Simulation summary

We ran PBE0 on In₂GaAlO₆ (P-6m2) (+0.8% biaxial strain in the (0001) plane) and found that its calculated minimum direct band gap is 4.469 eV.
When β-BiAsO₄ (-1.5% biaxial strain in the (110) plane) is calculated with r²SCAN0, the calculated minimum direct band gap is 5.542 eV.
When AlInO3 (P63/mmc) is calculated with B1WC, the calculated minimum direct band gap is 3.092 eV.
When chalcopyrite AgInTe₂ (at 1.5 GPa) is calculated with hybrid DFT (HSE06), the calculated minimum direct band gap is 1.062 eV. Experimentally, AgInTe2 (I-42d) at ambient pressure has a smallest direct gap of 1.12 eV (300 K, absorption).
When LuGa₄N₅ (I4/m) is calculated with DFT (LDA), the calculated minimum direct band gap is 1.290 eV.
We ran r²SCAN50 on Mg2HfO4 (C2/m) (-2.25% biaxial strain in the (100) plane, other dimensions held) and found that its calculated minimum direct band gap is 8.977 eV.
When Zr2N2S (P-3m1) (-2.4% uniaxial strain along [0001]) is calculated with hybrid DFT (HSE06), the calculated minimum direct band gap is 2.554 eV.
We ran r²SCAN+D4 on GaS (R3m) (+3% biaxial strain in the (0001) plane) and found that its calculated minimum direct band gap is 1.502 eV. Measurements on unstrained GaS (P63/mmc) find a smallest direct gap of 2.83 eV (single crystal, 298 K, peak position, possibly excitonic, reflection peak).
When Pb₄GeTe₅ (Immm) (on the lattice of Pb4SnTe5) is calculated with DFT (LDA), the calculated minimum direct band gap is 0.636 eV.
We ran DFT (r2SCAN) on RaMg₂SeS₂ (Immm) and found that its calculated minimum direct band gap is 2.738 eV.
When Bi₂SO₆ (Ccce) is calculated with hybrid DFT (HSE06), the calculated minimum direct band gap is 3.743 eV.
When In₂Ga₃P₂As₃ (Imm2) is calculated with HSEsol, the calculated minimum direct band gap is 1.185 eV.
When Cd₃Sn₂ZnO₆ (C2) is calculated with DD-RSH-CAM, the calculated minimum direct band gap is 2.764 eV.
When FrLuTe₂ (P6₃/mmc) is calculated with DD-r²SCANH, the calculated minimum direct band gap is 2.776 eV.
When NiAs-type BaO (-1% biaxial strain in the (11-20) plane) is calculated with DFT (PBEsol), the calculated minimum direct band gap is 2.420 eV. In experiments on unstrained BaO (NaCl type, Fm-3m), the smallest direct gap is 3.98 eV (single crystal, 2 K, direct gap at X point).
We ran hybrid DFT (HSE06) on Mg₅ZnO₆ (P4/mmm) (+2% biaxial strain in the (001) plane) and found that its calculated minimum direct band gap is 5.357 eV.
We ran DFT (PBEsol) on Sr₅Se₄Te (Immm) (on the lattice of Ba5Se4Te) and found that its calculated minimum direct band gap is 2.067 eV.
When PbTi₂SnO₆ (R3m) is calculated with hybrid DFT (HSE06) (remark: doubtful: the cells may differ in a second way, such as a distortion that only some of them made, so their differences needn't come from the stated change), the calculated minimum direct band gap is 2.934 eV.
We ran hybrid DFT (HSE06) on GaAlN₂ (R-3m) (at 12 GPa) and found that its calculated minimum direct band gap is 4.740 eV.
We ran r²SCAN+rVV10 on GeAs2S4 (R-3m) and found that its calculated minimum direct band gap is 0.972 eV.
When monoclinic HfO₂ (+4.5% shear strain between [100] and [010]) is calculated with r²SCAN+SOC, the calculated minimum direct band gap is 4.654 eV. Experiment gives unstrained HfO2 (monoclinic, P21/c) a smallest direct gap of 5.61 eV (powder, 300 K, diffuse reflectance).
When CdHgZn₂S₄ (R3m) (-4.5% uniaxial strain along [11-20]) is calculated with hybrid DFT (HSE06), the calculated minimum direct band gap is 1.502 eV, the E_strain is 9.873 meV atom⁻¹ and the longitudinal stress in uniaxial tension (+) or compression (−) is -3.108 GPa.
When B₂Cl₃I₃ (Pm) (at 1.5 GPa) is calculated with SCAN, the calculated minimum direct band gap is 3.282 eV.
When Mg2Cd3Te5 (R3m) (-3% biaxial strain in the (10-10) plane, other dimensions held) is calculated with DD-r²SCANH, the calculated minimum direct band gap is 2.483 eV. Experimentally, Cd0.6Mg0.4Te (alloy, F-43m) has a band gap of 2.35 eV (film, 5 K).
When InVO₄ (P2/c) (on the lattice of InTaO4) is calculated with GW (G0W0 from r²SCAN), the calculated minimum direct band gap is 2.760 eV.
When In2S3 (R-3c) (at 4 GPa) is calculated with N12, the calculated minimum direct band gap is 1.324 eV. Experimentally, In2S3 (β, I41/amd) at ambient pressure has a smallest direct gap of 2.03 eV (300 K, optical).
When Cs4TlI4Cl (I4) (+1.6% uniaxial strain along [100]) is calculated with hybrid DFT (HSE06), the calculated minimum direct band gap is 4.701 eV, the E_strain is 0.632 meV atom⁻¹ and the longitudinal stress in uniaxial tension (+) or compression (−) is 0.231 GPa.
When BeCd2ZnTe4 (R3m) is calculated with HISS+SOC, the calculated minimum direct band gap is 1.926 eV.
We ran DFT (r2SCAN) on Li₂TiF₆ (P-31m) (+1.12% shear strain between [0001] and [1-100]) and found that its calculated minimum direct band gap is 5.324 eV.
When RbTlO₂ (R3m) (on the lattice of KTlO2) is calculated with hybrid DFT (HSE06), the calculated minimum direct band gap is 2.430 eV.
When ScAlCl6 (C2) (on the lattice of YAlCl6) is calculated with HSE06+D3, the calculated minimum direct band gap is 5.130 eV.
When Rb4HCl2Br (P2/m) (+1% uniaxial strain along [100]) is calculated with B1WC, the calculated minimum direct band gap is 4.834 eV.